| Crystal | Space group | System | Method | Cell volume per atom [Å3/atom] | experiment |
|---|---|---|---|---|---|
| wurtzite CdTe | P63mc | +1% biaxial strain in the (0001) plane | revPBE | 38 | unstrained CdTe (F-43m): volume 34.01 Å³/atom (diffraction) |